Calculated properties

Calculations on the (112̄0) facet of hexagonal InAu₂Sb (indium gold antimonide) (space group P6̄m2) (8.6 Å film) with DFT-r2SCAN yield a work function of 4.5 eV.
Calculations on Y2CoPtC (space group P4/mmm) with MS0 yield a density of states within about 0.4 eV of the Fermi level of 0.476 states/eV per atom.
With DFT-r2SCAN, we obtain for a neutral Mg vacancy in MgZnSiO4 (space group Pmc21) (28-atom cell, from the pure elements) a formation energy of 7.6 eV.
Calculations on trigonal Pd₇Ag₂ intermetallic (space group P3̄1m) with DFT-PBEsol yield a lowest optical phonon at the zone centre (negative if imaginary) of 83.77 cm⁻¹.
Calculations on Au substituting for Co (site 2 of 3) in CoFe (space group P-3m1) (1 in 18) with PBEsol+DMFT yield a largest lasting moment of a d shell in the paramagnet of 2.392 μB and a largest instantaneous moment of a d shell of 2.672 μB.
Calculations on a neutral titanium-on-ruthenium antisite in orthorhombic Ti₂Ru intermetallic (space group Cmcm) (36-atom cell, Ti-rich) with r2SCAN+D3(BJ)-ATM yield a formation energy of 0.5 eV.
With DFT-r2SCAN, we obtain for the (100) facet of tetragonal Cu₃Sn intermetallic (space group I4/mmm) (5.7 Å film) a work function of 4.5 eV.
Calculations on the neutral oxygen vacancy in cubic Ba₄Cu₃O₆Se (space group Im3̄m) (28-atom cell) with DFT-PBEsol yield a density of states within about 0.4 eV of the Fermi level of 0.210 states/eV per atom.
With r2SCAN+rVV10, we obtain for a neutral aluminum-on-phosphorus antisite (site 3 of 7) in monoclinic In₄Ga₂AlP₇ (indium gallium aluminum phosphide) (space group Cm) (42-atom cell, from the pure elements) a formation energy of 3.1 eV.
With rVV10, we obtain for In substituting for Sb (site 2 of 3) in hexagonal Sb2Te (space group P-3m1) (1 in 24) a density of states within about 0.4 eV of the Fermi level of 0.219 states/eV per atom.
With MS-PBEl, we obtain for the (112̄0) facet of trigonal Zr₂O (zirconium oxide) (space group P3̄m1) (8.2 Å film) a density of states within about 0.2 eV of the Fermi level of 0.571 states/eV per atom.
Calculations on a sheet of InGa5TeSe5 (space group Cm) (2 layers) with HSE12s (remark: doubtful) yield an electron affinity of 3.7 eV.
With WC, we obtain for trigonal Mg₆PtAg₂ intermetallic (space group P3̄m1) a density of states within about 0.2 eV of the Fermi level of 0.288 states/eV per atom.
Calculations on the (010) surface of PbSnS2 (space group C2/m) (8.2 Å film) with DFT-PBEsol (remark: doubtful: the cells may differ in a second way, such as a distortion that only some of them made, so their differences needn't come from the stated change) yield a surface energy of 0.3 J/m².
Calculations on tetragonal ordered HgSe₀.₂Te₀.₈(100) surface (space group I4̄) (5.1 Å film) with DFT-PBEsol yield an electron affinity of 3.7 eV.
Calculations on zinc at the zirconium position in tetragonal zirconium oxide (space group P4₂/nmc) (1 in 8) with DFT (LDA) yield a net spin moment of the cell of 2 μB and a largest spin moment on one atom of 0.253 μB.
With DFT-HSE06, we obtain for monoclinic HfAu₄Hg intermetallic (space group C2/m) a theoretical band gap of 0.0 eV.
With DFT-PBEsol, we obtain for triclinic AlAsGaSb (space group P1) a median energy of the optical transitions of 3.466 eV.
With MS-PBEl, we obtain for Ag substituting for Pt in MgPt2In (space group P4/mmm) (1 in 16) (remark: doubtful: it includes the strain energy of another functional's geometry) a substitution energy of 1.3 eV.
When PbBiO2Cl (Cmcm) is measured, the optical gap is 2.45 eV (at an unstated temperature, by diffuse reflectance, on a powder). With HSEsol, we obtain for the (110) surface of PbBiO2Cl (space group Cmcm) (10.2 Å film) a theoretical band gap of 3.3 eV.
Calculations on BaSr3Zn2 (space group P4mm) with PET-OMat-S (machine-learned potential) (remark: without LO-TO splitting) yield a highest zone-center phonon frequency of 107 cm⁻¹.
Calculations on a (100)-oriented film of ordered Sc₀.₂In₀.₈N (about 7 Å thick ({310} on the underlying cubic axes)) with DFT-PBEsol yield a lattice constant a of 4.642 Å, a lattice constant b of 7.288 Å, a mean distance to the nearest neighbour of 2.166 Å and a height between the outermost atoms of 7.558 Å.
Calculations on the (100) surface of Ag3PTe4 (space group Pmn21) (4.3 Å film) with HSE03 yield an ionization potential of 4.9 eV.
Calculations on rhombohedral Al₄As₄SeZn(112̄0) surface (space group R3m) (4.0 Å film) with DFT-HSE06 yield an electron affinity of 3.4 eV.